First-principles data

We ran LDA (VWN) on skippenite (Bi2Se2Te) in #166 and found that its directional harmonic mean hole mass ⟨1/m_h*⟩⁻¹ is 0.135 m_e.
We ran DFT-PBEsol on the (11-20) facet of K4ZnAs2 in #166 (5.7 Å thick film) and found that its mean distance to the closest neighbouring atom is 2.782 Å, its z_max − z_min of the slab's atomic positions is 3.465 Å and its closest atom–atom distance is 2.284 Å.
We ran WC on the (10-10) surface of hexagonal-diamond Ge in P63/mmc (6.9 Å film, hydrogen-capped) and found that its electron affinity χ is 3.34 eV.
When a (101)-oriented film of BaCu2As2 (approximately 8 Å thick, indexed in the ordered unit cell, with Sb on the outermost As sites) is calculated with optB88-vdW, the work function is 4.76 eV.
We ran DFT-r2SCAN on the (11-20) facet of wurtzite cadmium selenide in #186 (6.4 Å thick film) and found that its VBM depth below vacuum is 6.09 eV. Experiment gives CdSe (P63mc) an ionisation energy of 6.62 eV (photoemission).
We ran PET-MAD-S 1.6 (machine-learned potential) on Al4Hf2C5 in #166 and found that its formation enthalpy is -0.57 eV per atom.
We ran DFT-PBE on the (100) surface of Mo2AsP in Pmn21 (6.6 Å film) and found that its work function is 4.40 eV.
We ran optB88-vdW on the (010) facet of WMo in #65 (9.0 Å thick film) and found that its work function is 4.54 eV.
When the (100) facet of CoFe in #65 (4.2 Å thick film) is calculated with DFT-PBEsol, the density of states N(E) averaged over approximately E_F ± 0.2 eV is 1.390 states/eV per atom and the highest spin magnetic moment among all atomic sites is 2.915 μB.
When strontium nitride fluoride (Sr2NF) in #166 is calculated with DFT-PBE (remark: without LO-TO splitting), the top zone-centre optical mode is 413 1/cm.
When a neutral In vacancy (site 1 of 4) in In4AlGaN6 in Cm (36-atom cell) is calculated with DFT-PBE, the mean outward NN displacement Δr around the defect is 0.200 Å and the largest displacement magnitude among host-lattice atoms is 0.268 Å.
We ran DFT-PBE on the neutral V_O defect (next to 2 Zr) in Ba2ZrHfO6 in #123 (30-atom host supercell, chemical potentials taken from the elemental phases) and found that its ΔE_f is 6.51 eV.
When BaPbTi2O6 in #107 is calculated with DFT-PBEsol, the average high-frequency dielectric constant is 6.729 and the n_avg (long-wavelength limit, mean over directions) is 2.594.
When the neutral V_Al defect (site 1 of 4) in Al4N3P in #6 ((001) biaxial strain ε = +1.5% (indexed on the ordered crystal's axes), 32 atoms per cell) is calculated with DFT-PBE, the net magnetic moment of the simulation cell (spin only) is 0.999 μB and the highest spin magnetic moment among all atomic sites is 0.210 μB.
We ran DFT-PBE on the Zn_In defect (site 1 of 2) in In2GaAlSb4 in #156 ((0001) biaxial strain ε_∥ = -2.4% (ordered-cell indexing), 1 of 8 sublattice sites) (remark: doubtful: it includes the strain energy of another functional's geometry) and found that its energy of substitution is -0.26 eV.
When WMoN2 in #156 is calculated with DFT-PBEsol, the density of states N(E) averaged over approximately E_F ± 0.2 eV is 0.646 states/eV per atom, the average v_F is 3.730 10⁵ m/s, the G_VRH is 77.31 GPa, the VRH-averaged elastic modulus E is 213.8 GPa, the c11 is 377.2 GPa and the c12 is 211.1 GPa.
We ran PW91 on the (100) facet of Pb4S2SeTe in #12 (14.1 Å thick film) (remark: doubtful: it includes the strain energy of another functional's geometry) and found that its specific surface energy is 0.38 J/m2.
When InGa2PAs2 in Imm2 is calculated with HSE06@PBE, the calculated band gap E_g is 1.06 eV.
We ran DFT-r2SCAN on the (110) facet of MnCoB4 in #25 (4.7 Å thick film) (remark: doubtful: it includes the strain energy of another functional's geometry) and found that its specific surface energy is 2.51 J/m2.
When a sheet of SnGeSe2 in P21/m (1 layer) is calculated with rev-vdW-DF2, the calculated E_g (direct) is 1.191 eV.
When a sheet of HfNI is calculated with vdW-DF2, the VBM depth below vacuum is 5.14 eV.
We ran DFT-PBE on the (010) facet of FeCoB2 in #38 (4.3 Å thick film) and found that its specific surface energy is 3.17 J/m2.
When the neutral V_Se defect (2-fold site) in CsFeSe2 in #71 (32 atoms per supercell) is calculated with DFT-PBE, the mean outward NN displacement Δr around the defect is 0.335 Å and the largest displacement magnitude among host-lattice atoms is 0.453 Å.
When the (11-20) facet of In2GaN2As in #156 (5.4 Å thick film) is calculated with DFT-PBEsol, the electron affinity χ is 4.60 eV.
When the (11-20) surface of Ag2LiCl2Br in P3m1 (5.8 Å film) is calculated with LAK, the VBM depth below vacuum is 6.67 eV.
We ran rev-vdW-DF2 on a two-dimensional crystal of GeGa2Te4 in #160 (2L) (remark: doubtful: the k-mesh, or the interpolation on it, may be too coarse) and found that its density of states N(E) averaged over approximately E_F ± 0.2 eV is 0.246 states/eV per atom.
When the (001) facet of FeB-type titanium monoboride (4.5 Å thick film) is calculated with DFT-PBE (remark: doubtful: it includes the strain energy of another functional's geometry), the specific surface energy is 3.04 J/m2.
When W2MoGe6 in #21 is calculated with r²SCAN+D3(BJ)-ATM, the formation enthalpy is 0.09 eV per atom.
We ran DFT-PBEsol on the (110) facet of cubic niobium carbide (12.6 Å thick film) and found that its density of states N(E) averaged over approximately E_F ± 0.2 eV is 0.444 states/eV per atom.
When the (110) facet of rock-salt barium telluride (10.0 Å thick film) is calculated with PBE+D3, the specific surface energy is 0.64 J/m2.
When a two-dimensional crystal of Janus SnSSe (5L) is calculated with PBE+D3(BJ) (remark: doubtful), the VBM depth below vacuum is 5.28 eV.
When a sheet of Sn3TeSe5 is calculated with DFT-PBE (remark: doubtful), the electron affinity χ is 5.36 eV.